Calculated properties

Formula; Symmetry; Case; Functional; Electron affinity (EA) [eV]; experiment
antifluorite sodium telluride; -; (111) surface, 12.3 Å thick layer; revPBE; 1.6; -
SrHfO3; Pnma; (100) surface, 8.7 Å film; DFT (PBEsol); 2.2; -
thortveitite-type In2Ge2O7; C2/m; (110) surface, 16.0 Å film; TPSS; 5.8; -
Si5C; I-4m2, No. 119; (100) surface, slab thickness 7.1 Å, H-passivated; r2SCAN+rVV10; 3.9; -
SnSiO4; P-421m, No. 113; (100) surface, 6.8 Å thick layer; DFT (r2SCAN); 5.3; -
hexagonal lanthanum oxide; -; (0001) surface, 6.2 Å thick layer; hybrid DFT (HSE06); 1.4; La2O3 (P-3m1): electron affinity 1.9 eV
LaSi2TaO8; I-4m2; (100) surface, 6.9 Å film; hybrid DFT (HSE06); 3.6; -
10H-lead iodide; -; 2D sheet, 2 monolayers; r2SCAN+rVV10; 3.8; -
HfZrS4; C2/m; sheet, 4 layers; PBE+D3(BJ); 5.3; -
HfO2; -; (001) film, about 10 Å thick; DFT (r2SCAN); 3.4; -
chalcopyrite silver gallium sulfide; I-42d, No. 122; (110) surface, 4.0 Å thick layer; HSE06@PBE; 3.4; -
β-tin nitride; -; (0001) surface, 3.5 Å thick layer; DFT (PBE); 4.9; -
theta-alumina; C2/m, No. 12; (001) surface, 5.4 Å thick layer; DFT (PBEsol); 3.5; Al2O3 (phase not stated): electron affinity 1 eV
potassium aluminum molybdate; P-3m1, No. 164; (10-10) surface, 9.7 Å thick layer; MS2; 5.9; -
indium monotelluride; P63/mmc, No. 194; 2D sheet, 2 monolayers; DFT-LDA; 4.1; -
In2AlPAs2; Cm; (010) surface, 4.2 Å film; HSE06@PBE; 3.3; -
hexagonal cadmium selenide; -; (11-20) surface, 8.6 Å thick layer; PBEsol+D3(BJ); 4.3; CdSe (P63mc): electron affinity 4.87 eV (photoemission ionisation energy minus band gap)
magnesium zinc oxide MgZnO2; R-3m, No. 166; (11-20) surface, 4.5 Å thick layer; DFT (PBE); 3.6; -
anatase-type zirconia; -; (001) surface, 16.2 Å thick layer; DFT (PBE); 2.8; ZrO2 (phase not stated): electron affinity 2.5 eV
MgCdZn3S5; R3m; (11-20) surface, 3.9 Å film; revPBE+D3(BJ); 2.9; -
chalcopyrite copper aluminum disulfide; -; (110) surface, 9.4 Å thick layer; DFT (PBE); 4.0; -
rock-salt scandium nitride; -; (110) surface, 6.3 Å thick layer; revPBE; 2.0; -
Pb4SSe2Te; C2/m; (100) surface, 14.2 Å film; DFT (PBEsol); 4.3; -
hafnium titanate; P21, No. 4; (001) surface, 15.2 Å thick layer; DFT (PBEsol); 1.7; -